Task: estimate the HSEsol result for tetragonal Sr-122 in I4/mmm.
Answer: calculated energy band gap 0.18 eV

Task: estimate the r2SCAN+rVV10 result for BeI2 in I41/acd.
Answer: atomisation energy per atom 2.91 eV/atom
Experiment gives BeI2 (phase not stated) a cohesive energy of 165.6 kcal/mol (298 K).

Task: estimate the r2SCAN0 result for alpha-bismuth.
Answer: average volume per atom 36.7 Å³ per atom
Experiment gives it a volume of 35.38 Å³/atom (diffraction).

Q: What does optB86b-vdW give for CdCl2-type nickel iodide?
A: The calculated energy band gap is 0.22 eV.
In experiments on NiI2 (R-3m), the band gap is 1.7 eV (charge-transfer gap).

Task: estimate the r2SCAN0 result for B3 aluminum arsenide.
Answer: ω_max(Γ) with LO-TO splitting 412 cm^-1 and ω_LO(q → 0) 412 cm^-1
When AlAs (F-43m) is measured, the zone-centre LO phonon is 404 cm⁻¹ (300 K).

Task: estimate the r2SCAN0 result for zero-dimensional perovskite Cs4PbBr6 in R-3c.
Answer: cell length a 13.809 Å and cell length c 17.392 Å
In experiments on it, a = 13.719, c = 17.308 Å (trigonal zero-dimensional halide, powder, 298 K, hexagonal setting, synchrotron XRD).

Task: estimate the HSEsol, Reuss's bound, as under hydrostatic pressure result for CoS2 in Pa-3.
Answer: B_0 94 GPa
When it is measured, the bulk modulus is 118.3 GPa (cattierite, single crystal, linear P-V fit to 3.6 GPa, static compression).

Task: estimate the G0W0 and the Wannier-Mott model, for the lowest exciton, which may be dark or indirect result for monoclinic potassium indium selenide (KInSe2) in C2/c (on the r2SCAN+rVV10 structure) (remark: with the binding by the Wannier–Mott model).
Answer: calculated optical gap 3.02 eV
As measured, KInSe2 (C2/c) has a band gap of 2.71 eV (film, UV/visible spectroscopy).

Task: estimate the HSE result for triclinic Ce6Si4S17 in P-1 (on the r2SCAN structure).
Answer: calculated energy band gap 3.58 eV
As measured, Ce6Si4S17 (P-1) has a band gap of 2.56 eV (triclinic).

Task: estimate the BEEF-vdW result for orthorhombic lanthanum nickel boride (LaNi12B6) in Cmc2_1.
Answer: average volume per atom 10.6 Å³ per atom
As measured, it has a volume of 10.37 Å³/atom (diffraction).

Task: estimate the r2SCAN+D4 result for cubic SrF2 in Fm-3m (remark: without LO-TO splitting).
Answer: highest-frequency Γ mode without LO–TO splitting 291 cm^-1
When SrF2 (Fm-3m) is measured, the highest zone-centre phonon is 383 cm⁻¹ (fluorite, 300 K).

Task: estimate the vdW-DF3-opt2 result for rock-salt titanium nitride in Fm-3m.
Answer: second-order elastic constant C33 630 GPa, second-order elastic constant C44 168 GPa and second-order elastic constant C66 168 GPa
In experiments on it, the C44 is 163 GPa (cubic).